First-principles data

monoclinic CuF2 [P21/c], -4.5% uniaxial strain along [001], other dimensions held by r²SCAN (remark: not the ground state) => total magnetic moment per atom 0.33 Bohr magnetons per atom
WC-type NbN [P-6m2] by GGA-PBEsol => bulk modulus B 339 GPa; vs experimental value: NbN (hexagonal epsilon-NbN, P63/mmc): bulk modulus = 373.3 GPa (ceramic, 300 K, ultrasonic interferometry)
Ti2PbBaO6 [Fm-3m] by GGA-PBEsol => lattice parameter a 7.906 Å, mass density 7.207 g/cc, mean NN distance 2.140 Å
TiBr2, sheet, +1.2% uniaxial strain along a shortest lattice vector by r²SCAN+rVV10 => electron affinity χ 4.29 eV
rhombohedral antimony triiodide [R-3], biaxial ε∥ = +1%, (0001) plane by PBE+D3(BJ) => strain energy per atom 0.703 meV atom⁻¹, ⟨σ∥⟩ (tension positive) 0.295 GPa
ordered In0.125Ga0.875Se0.875S0.125 [P3m1], under uniaxial strain of +2% in the [11-20] direction by PBE+D3(BJ) => atomic volume 25.1 Å³ per atom
CrLi3S4 [P-43m] by r²SCAN => density of states within about 0.2 eV of the Fermi energy 0.450 states/eV per atom, spin polarization P close to the Fermi level 100 %, Hill-averaged shear modulus GH 5.79 GPa, VRH Young's modulus 15.07 GPa, elastic modulus C11 31.91 GPa, elastic modulus C12 3.04 GPa
SnTaO4 [Cmmm], external pressure of 3 GPa by AM05 => atomic volume 12.5 Å³ per atom
TaCrS4 [Cmmm], under uniaxial strain of -0.75% in the [010] direction by GGA-PBE => total magnetic moment per atom 0.45 Bohr magnetons per atom
ZnGeBr6, free-standing 2D crystal, in the CdGeBr6 lattice by r²SCAN => electron affinity χ 5.57 eV
Ru2ReSi [Fm-3m] by r²SCAN => density of states within about 0.2 eV of the Fermi energy 0.821 states/eV per atom, ⟨vF⟩ 2.543 10⁵ m/s, spin polarization P close to the Fermi level 87.90 %, maximum atom-resolved spin moment 1.446 μ_B
PbZrBa2O6 [I4/m] by optB88-vdW => conduction-band effective mass 0.34 m₀
RuCaPbO4 [I4mm] by GGA-PBE => density of states within about 0.2 eV of the Fermi energy 0.463 states/eV per atom
PbSi3C4 [P3m1], +1.5% [11-20] uniaxial strain, lateral dimensions fixed by GGA-PBEsol => strain energy per atom 3.015 meV atom⁻¹, tension-positive uniaxial stress 5.360 GPa
CsAgP2S6 [Imm2] by mBJ (remark: doubtful) => conduction-band effective mass 1.43 m₀
chromium silicon telluride (CrSiTe3), free-standing 2D crystal, ε_biax = +3% in plane by HSE => total magnetic moment per atom 0.60 Bohr magnetons per atom
Zr2Ti2Hf3Si5 [C2], at 1.5 GPa by GGA-PBEsol => atomic volume 17.0 Å³ per atom
Cs4AgF5 [C2/m] by GGA-PBE => average of the 6 shortest interatomic distances from the Ag site 3.197 Å
magnesium metatitanate (MgTiO3) [P4mm] by MACE-MPA-0 (machine-learned potential) (remark: doubtful: the cell is unstable against strain in DFT) => elastic modulus C11 151.3 GPa, elastic modulus C12 30.45 GPa, elastic modulus C13 20.32 GPa, elastic modulus C33 49.28 GPa, elastic modulus C44 -91.92 GPa
VGaCs4As4 [I222], (010) in-plane biaxial strain of -3.6%, no out-of-plane cell relaxation by DFT-LDA => density of states within about 0.2 eV of the Fermi energy 0.183 states/eV per atom, maximum atom-resolved spin moment 0.000 μ_B
Cu2CoSn [Fm-3m] by TPSS => density of states within about 0.2 eV of the Fermi energy 0.661 states/eV per atom, ⟨vF⟩ 3.927 10⁵ m/s, spin polarization P close to the Fermi level -49.54 %, maximum atom-resolved spin moment 1.352 μ_B
hafnium orthosilicate (HfSiO4) [Fmmm], -2.4% [010] uniaxial strain, lateral dimensions fixed by optB88-vdW => conduction-band effective mass 0.73 m₀
H2Hg2SiO5 [Imm2] by GGA-PBEsol => atomic volume 14.5 Å³ per atom
6H-germanium carbide [P6_3mc], initial structure: P63mc, variant 1 by r²SCAN+SOC => calculated E_gap 2.35 eV